DFT results

formula, space group, lab value, method, ΔH_f [eV/atom]
cubic elpasolite Cs2KMnF6, -, -, r2SCAN+D4, -3.06
Pd2MnSn, Fm-3m, -, BEEF-vdW, -0.44
tetragonal dimanganese antimonide, "P4/nmm, tetragonal", "formation enthalpy = -27 kJ/mol (give or take 0.015, at 298 K, by direct synthesis calorimetry)", r2SCAN, -0.17
half-Heusler HfPtSn, -, -, PBE, -0.96
jamesonite Pb4FeSb6S14, -, -, HSEsol, -0.42
CuB2O4 (copper metaborate), "I-42d, tetragonal", -, LDA, -2.20
RhSn2, "I4/mcm, tetragonal", -, "MACE-MPA-0 (a learned potential that was trained on PBE), at its own relaxed structure and not DFT's", -0.42
Zn2Mo3O8, "P6_3mc, hexagonal", -, r2SCAN, -2.00
Ruddlesden–Popper Sr3Ti2O7, I4/mmm, -, vdW-DF3-opt2, -3.36
La5Si3, "I4/mcm, tetragonal", -, vdW-DF-cx, -0.64
AlTi4N3, P63/mmc, -, rev-vdW-DF2, -1.62
CoTa2O6, P42/mnm, -, LDA, -2.63
NdVO4 (neodymium vanadate), "I4_1/amd, tetragonal", -, SCAN, -3.29
Na2Ti2Sb2O, "I4/mmm, tetragonal", -, vdW-DF-cx, -1.13
monoclinic sodium nickelate, -, -, BEEF-vdW, -1.15
2H-SnS2, P-3m1, formation enthalpy = -153.55 kJ/mol (298 K), LAK, -0.42
ottemannite tin sesquisulfide, "Pnma, orthorhombic", "formation enthalpy = -63 kcal/mol, or -0.546 eV/atom (298 K)", LAK, -0.46
CdI2-type TiCl2, P-3m1, "formation enthalpy = -515.5 kJ/mol, or -1.781 eV/atom (298.15 K)", r2SCAN+rVV10, -1.86
Ba2InSbSe5, "Cmc2_1, orthorhombic", -, r2SCAN, -1.38
Cd12Ge17B8O58, "P-4, tetragonal", -, BEEF-vdW, -1.67
cubic boron antimonide, -, -, rVV10, 0.40
Heusler Pd2ZrAl, -, -, r2SCAN, -0.83
C15 ZrZn2, "Fd-3m, cubic", formation enthalpy = -148 kJ/mol (298 K), B3LYP, -0.27
cubic barium yttrium tantalate, -, -, revPBE+D3, -3.18